With DFT (r2SCAN), we obtain for K<sub>2</sub>O<sub>2</sub>Zn [Ibam, No. 72] a V/N of 16.7 Å^3/atom.
Calculations on AlLiS<sub>2</sub> [I-42d, No. 122] with DFT (r2SCAN) yield a V/N of 19.8 Å^3/atom.
Calculations on HfTe<sub>3</sub> [Cmcm, No. 63] with rev-vdW-DF2 yield a V/N of 28.1 Å^3/atom.
Calculations on AlZn<sub>2</sub> [P6<sub>3</sub>/mmc, No. 194] with DFT (r2SCAN) yield a V/N of 14.9 Å^3/atom.
Calculations on As<sub>4</sub>Cu<sub>2</sub>Ge<sub>2</sub>Si [I-4m2, No. 119] with DFT (r2SCAN) yield a V/N of 21.0 Å^3/atom.
Calculations on CuPb<sub>4</sub>Te<sub>5</sub>Tl [I-4, No. 82] with DFT (r2SCAN) yield a V/N of 33.3 Å^3/atom.
Measurements on CuTe (Pmmn) find a volume of 21.37 Å³/atom (diffraction). With r²SCAN+rVV10, we obtain for CuTe [Cmcm] a V/N of 23.6 Å^3/atom.
With DFT (r2SCAN), we obtain for In<sub>5</sub>Sn<sub>3</sub> [Pmma, No. 51] a V/N of 30.8 Å^3/atom.
With DFT (PBEsol), we obtain for CdGaLa [P6<sub>3</sub>mc, No. 186] a V/N of 24.5 Å^3/atom.
Calculations on CsIBr2 [Pnma] with r²SCAN+rVV10 yield a V/N of 39.5 Å^3/atom.
Calculations on SrTl3 [Pm-3m] with DFT (r2SCAN) yield a V/N of 30.2 Å^3/atom.
Calculations on antiperovskite AlCY<sub>3</sub> with r²SCAN+rVV10 yield a V/N of 23.2 Å^3/atom.
Calculations on Mg2HgF6 [P-31m] with DFT (r2SCAN) yield a V/N of 12.7 Å^3/atom.
Experiment gives CaO4Te (Pna21) a volume of 16.87 Å³/atom (293 K, diffraction). With DFT (r2SCAN), we obtain for CaO<sub>4</sub>Te [Pbcn, No. 60] a V/N of 13.8 Å^3/atom.
In experiments on K3S4V (Pnma), the volume is 27.56 Å³/atom (diffraction). Calculations on K<sub>3</sub>S<sub>4</sub>V [Pnma, No. 62] with r²SCAN+rVV10 yield a V/N of 26.9 Å^3/atom.
With r²SCAN+rVV10, we obtain for LuScW2N6 [Pc] a V/N of 11.3 Å^3/atom.
Calculations on ClPSe [P2<sub>1</sub>/c, No. 14] with HSE06+D3 yield a V/N of 25.8 Å^3/atom.
Calculations on ordered Na<sub>0.5</sub>Li<sub>0.5</sub>NO<sub>3</sub> [Pc, No. 7] with DFT (r2SCAN) yield a V/N of 10.9 Å^3/atom.
In experiments on AsMnNa (P4/nmm), the volume is 20.87 Å³/atom (diffraction). Calculations on AsMnNa [P4/nmm, No. 129] with DFT (r2SCAN) yield a V/N of 20.5 Å^3/atom.
Calculations on As<sub>2</sub>CdMg<sub>2</sub> [P3m1, No. 156] with r²SCAN+rVV10 yield a V/N of 21.5 Å^3/atom.
In the lab, NbPZr (Pnma) shows a volume of 17.08 Å³/atom (diffraction). With DFT (r2SCAN), we obtain for NbPZr [P-62m, No. 189] a V/N of 17.0 Å^3/atom.
With r²SCAN+rVV10, we obtain for Br<sub>3</sub>OW [C2/m, No. 12] a V/N of 26.0 Å^3/atom.
Calculations on PdS<sub>2</sub>Sr [Cmcm, No. 63] with DFT (r2SCAN) yield a V/N of 23.5 Å^3/atom.
With hybrid DFT (HSE06), we obtain for LaAcO3 [P3m1] a V/N of 17.3 Å^3/atom.